Computed values

Q: What does PBEsol give for Ba2CdIn (space group Immm)?
A: The a-axis lattice constant is 5.878 Å, the unit-cell edge length b is 5.881 Å, the unit-cell parameter c is 8.331 Å, the mass density is 5.788 g/cm3, the average nearest-neighbour interatomic distance is 3.602 Å and the average distance from Cd to its 8 nearest neighbors is 3.603 Å.

Task: estimate the r2SCAN result for Cr1 Mo1 Ni8 (space group P4/m, tetragonal).
Answer: a-axis lattice constant 5.596 Å, unit-cell parameter c 3.485 Å, mass density 9.396 g/cm3 and average nearest-neighbour interatomic distance 2.462 Å

Task: estimate the r2SCAN result for ordered Sc₀.₅In₀.₂₅Al₀.₂₅N (space group P3m1, trigonal) (external pressure of 12 GPa).
Answer: a-axis lattice constant 3.580 Å, unit-cell parameter c 8.792 Å, mass density 4.896 g/cm3, average nearest-neighbour interatomic distance 2.043 Å, d_min(In–first shell) 2.067 Å and longest In–neighbour distance in the first coordination sphere 2.393 Å

Q: What does r2SCAN+D3(BJ) give for Sb2 Se2 Te1 (space group R3m, rhombohedral)?
A: The a-axis lattice constant is 4.113 Å, the unit-cell parameter c is 29.53 Å, the mass density is 6.092 g/cm3, the average nearest-neighbour interatomic distance is 2.903 Å, the d_min(Te–first shell) is 2.957 Å and the longest Te–neighbour distance in the first coordination sphere is 2.957 Å.
In the lab, it shows a = 4.112, c = 29.495 Å (diffraction).

Task: estimate the r2SCAN result for SnSi5 (space group I-4m2).
Answer: a-axis lattice constant 3.969 Å, unit-cell parameter c 16.95 Å, mass density 3.223 g/cm3, average nearest-neighbour interatomic distance 2.408 Å, d_min(Sn–first shell) 2.549 Å and longest Sn–neighbour distance in the first coordination sphere 2.549 Å

Q: What does r2SCAN give for Ag2 Ge2 La1 Sr1 (space group P3̄m1, trigonal)?
A: The a-axis lattice constant is 4.498 Å, the unit-cell parameter c is 8.556 Å, the mass density is 6.506 g/cm3 and the average nearest-neighbour interatomic distance is 2.840 Å.

Q: What does r2SCAN give for Ge1 Li2 Pb1 S4 (space group I4̄2m, tetragonal) (under uniaxial strain of +2.4% in the [001] direction)?
A: The a-axis lattice constant is 6.477 Å, the unit-cell parameter c is 8.060 Å, the mass density is 4.144 g/cm3, the average nearest-neighbour interatomic distance is 2.380 Å, the d_min(Pb–first shell) is 3.048 Å and the longest Pb–neighbour distance in the first coordination sphere is 3.296 Å.
Experimentally, unstrained Ge1 Li2 Pb1 S4 (I-42m) has a = 6.522, c = 7.76 Å. Experimentally, unstrained Ge1 Li2 Pb1 S4 (tetragonal, I-42m) has a density of 4.244 g/cm³ (173 K, calculated from X-ray cell).

Q: What does r2SCAN give for anticotunnite Li₂S (under biaxial strain of -1.5% in the (100) plane)?
A: The a-axis lattice constant is 6.325 Å, the unit-cell edge length b is 3.745 Å, the mass density is 1.810 g/cm3, the average nearest-neighbour interatomic distance is 2.402 Å, the d_min(S–first shell) is 2.371 Å and the longest S–neighbour distance in the first coordination sphere is 2.812 Å.
When unstrained Li2S (fluorite, Fm-3m) is measured, the density is 1.63 g/cm³ (X-ray).

Task: estimate the r2SCAN result for Hg1 K1 Rb1 Te1 (space group I4̄m2, tetragonal).
Answer: a-axis lattice constant 5.987 Å, unit-cell parameter c 8.469 Å, mass density 4.953 g/cm3, average nearest-neighbour interatomic distance 3.667 Å and average distance from Te to its 8 nearest neighbors 3.667 Å

Q: What does r2SCAN give for 27R-SiC (space group R3m, rhombohedral) (under biaxial strain of -1.6% in the (0001) plane)?
A: The a-axis lattice constant is 3.029 Å, the unit-cell parameter c is 68.20 Å, the mass density is 3.318 g/cm3, the average nearest-neighbour interatomic distance is 1.862 Å, the d_min(Si–first shell) is 1.861 Å and the longest Si–neighbour distance in the first coordination sphere is 1.890 Å.
In the lab, unstrained SiC (27R, R3m) shows a = 3.073, c = 67.86 Å and a density of 3.21 g/cm³.

Q: What does PBEsol give for Co4Al3Ge (space group P4/mmm) (-1% biaxial strain in the (001) plane)?
A: The a-axis lattice constant is 2.808 Å, the unit-cell parameter c is 11.45 Å, the mass density is 7.161 g/cm3, the average nearest-neighbour interatomic distance is 2.430 Å, the d_min(Co–first shell) is 2.419 Å and the longest Co–neighbour distance in the first coordination sphere is 2.914 Å.

Task: estimate the r2SCAN result for ordered SrS₀.₅Se₀.₅ (space group P4/mmm, tetragonal) (under biaxial strain of -1.5% in the (110) plane).
Answer: a-axis lattice constant 4.338 Å, unit-cell parameter c 6.074 Å, mass density 4.160 g/cm3, average nearest-neighbour interatomic distance 3.037 Å, d_min(S–first shell) 3.037 Å and longest S–neighbour distance in the first coordination sphere 3.097 Å

Q: What does PBEsol give for HfNi2Ga (space group Fm-3m)?
A: The a-axis lattice constant is 5.994 Å, the mass density is 11.28 g/cm3 and the average nearest-neighbour interatomic distance is 2.595 Å.
In the lab, HfNi2Ga (Fm-3m) shows a = 6.045 Å (diffraction).

Task: estimate the r2SCAN+rVV10 result for ordered TiS₀.₄Se₁.₂Te₀.₄ (space group P3m1, trigonal) (under biaxial strain of +1% in the (0001) plane).
Answer: a-axis lattice constant 3.591 Å, unit-cell parameter c 30.76 Å, mass density 4.992 g/cm3, average nearest-neighbour interatomic distance 2.549 Å, d_min(Se–first shell) 2.519 Å and longest Se–neighbour distance in the first coordination sphere 2.585 Å

Task: estimate the HSE06 result for In2 S2 Se2 Zn1 (space group P1, triclinic) (external pressure of 6 GPa).
Answer: a-axis lattice constant 5.389 Å, unit-cell edge length b 5.433 Å, unit-cell parameter c 6.678 Å, mass density 5.347 g/cm3, average nearest-neighbour interatomic distance 2.378 Å and d_min(Se–first shell) 2.420 Å

Q: What does r2SCAN give for BeInAlTeSe3 (space group P1) (at 3 GPa)?
A: The a-axis lattice constant is 5.617 Å, the unit-cell edge length b is 5.646 Å, the unit-cell parameter c is 6.624 Å, the mass density is 5.000 g/cm3, the average nearest-neighbour interatomic distance is 2.332 Å and the d_min(Se–first shell) is 2.229 Å.

Q: What does r2SCAN give for MgMnPt2 (space group Pmmm) (+0.75% uniaxial strain along [110])?
A: The a-axis lattice constant is 3.497 Å, the unit-cell edge length b is 4.171 Å, the unit-cell parameter c is 4.170 Å, the mass density is 12.82 g/cm3, the average nearest-neighbour interatomic distance is 2.721 Å and the d_min(Mg–first shell) is 2.721 Å.

Task: estimate the r2SCAN result for Sc2PO (space group R-3m).
Answer: a-axis lattice constant 3.464 Å, unit-cell parameter c 16.93 Å, mass density 3.878 g/cm3 and average nearest-neighbour interatomic distance 2.405 Å

Task: estimate the r2SCAN result for Ge1 O4 Sr2 (space group I4/mmm, tetragonal).
Answer: a-axis lattice constant 3.835 Å, unit-cell parameter c 12.35 Å, mass density 5.703 g/cm3 and average nearest-neighbour interatomic distance 2.074 Å

Q: What does r2SCAN give for As2 Bi3 La6 Sb1 (space group C2/m, monoclinic) (external pressure of 3 GPa)?
A: The a-axis lattice constant is 19.70 Å, the unit-cell edge length b is 4.507 Å, the unit-cell parameter c is 9.055 Å, the mass density is 7.359 g/cm3, the average nearest-neighbour interatomic distance is 3.134 Å and the d_min(La–first shell) is 3.082 Å.

Q: What does r2SCAN give for Ag5 Al1 (space group P4/mmm, tetragonal)?
A: The a-axis lattice constant is 2.913 Å, the unit-cell parameter c is 11.96 Å, the mass density is 9.267 g/cm3, the average nearest-neighbour interatomic distance is 2.834 Å, the d_min(Ag–first shell) is 2.772 Å and the longest Ag–neighbour distance in the first coordination sphere is 2.933 Å.

Q: What does r2SCAN give for Pt5 Ta1 (space group C2/m, monoclinic) (under biaxial strain of +3% in the (001) plane)?
A: The a-axis lattice constant is 9.258 Å, the unit-cell edge length b is 4.015 Å, the unit-cell parameter c is 5.519 Å, the mass density is 20.09 g/cm3, the average nearest-neighbour interatomic distance is 2.738 Å and the d_min(Pt–first shell) is 2.730 Å.

Q: What does r2SCAN give for scheelite-type ScVO4 (space group I41/a)?
A: The a-axis lattice constant is 4.865 Å, the unit-cell parameter c is 10.63 Å, the mass density is 4.221 g/cm3, the average nearest-neighbour interatomic distance is 1.810 Å and the minimum distance from V to any other atom is 1.732 Å.
As measured, ScVO4 (I41/amd) has a density of 3600 kg/m³.

Task: estimate the HSE06+D3 result for Al1 Br5 H2 (space group P1, triclinic).
Answer: a-axis lattice constant 5.600 Å, unit-cell edge length b 7.064 Å, unit-cell parameter c 7.108 Å, mass density 2.906 g/cm3 and average nearest-neighbour interatomic distance 1.831 Å

Task: estimate the r2SCAN+D3(BJ) result for LaY2F3At6 (space group Cm).
Answer: a-axis lattice constant 7.253 Å, unit-cell edge length b 12.56 Å, unit-cell parameter c 8.479 Å, mass density 7.325 g/cm3, average nearest-neighbour interatomic distance 2.810 Å and conventional-cell β 106.6 °

Q: What does r2SCAN give for Cr1 Nb5 (space group Cmmm, orthorhombic)?
A: The a-axis lattice constant is 4.709 Å, the unit-cell edge length b is 13.34 Å, the unit-cell parameter c is 3.239 Å, the mass density is 8.428 g/cm3 and the average nearest-neighbour interatomic distance is 2.686 Å.

Task: estimate the r2SCAN result for Mg3 Pd1 Zn2 (space group P4/mmm, tetragonal).
Answer: a-axis lattice constant 3.221 Å, unit-cell parameter c 9.688 Å, mass density 5.124 g/cm3 and average nearest-neighbour interatomic distance 2.774 Å

Q: What does r2SCAN give for Au1 Bi1 Cs2 (space group Cmcm, orthorhombic)?
A: The a-axis lattice constant is 11.93 Å, the unit-cell edge length b is 8.013 Å, the unit-cell parameter c is 7.465 Å, the mass density is 6.252 g/cm3, the average nearest-neighbour interatomic distance is 3.206 Å and the average distance from Cs to its 2 nearest neighbors is 3.662 Å.

Task: estimate the PBEsol result for cubic perovskite CsYbCl₃ (space group Pm3̄m, cubic) (remark: doubtful).
Answer: a-axis lattice constant 5.292 Å, average nearest-neighbour interatomic distance 2.865 Å, d_min(Cs–first shell) 3.742 Å and longest Cs–neighbour distance in the first coordination sphere 3.742 Å
Experiment gives CsYbCl3 (Pm-3m) a = 5.437 Å.

Q: What does r2SCAN give for Ag3 Rb1 Te2 (space group P3̄m1, trigonal) (under biaxial strain of -0.8% in the (0001) plane)?
A: The a-axis lattice constant is 5.868 Å, the unit-cell parameter c is 7.335 Å, the mass density is 5.044 g/cm3, the average nearest-neighbour interatomic distance is 2.859 Å, the d_min(Rb–first shell) is 3.741 Å and the longest Rb–neighbour distance in the first coordination sphere is 3.741 Å.

Q: What does r2SCAN give for Ag1 La1 Si1 (space group I4₁md, tetragonal) (under biaxial strain of +1.2% in the (001) plane)?
A: The a-axis lattice constant is 4.375 Å, the unit-cell parameter c is 15.15 Å, the mass density is 6.294 g/cm3, the average nearest-neighbour interatomic distance is 2.785 Å, the d_min(La–first shell) is 3.317 Å and the longest La–neighbour distance in the first coordination sphere is 3.355 Å.

Task: estimate the HSE06+D3 result for YClBr2 (space group C2/m).
Answer: a-axis lattice constant 7.156 Å, unit-cell edge length b 12.05 Å, unit-cell parameter c 6.940 Å, mass density 3.341 g/cm3, average nearest-neighbour interatomic distance 2.717 Å and conventional-cell β 109.2 °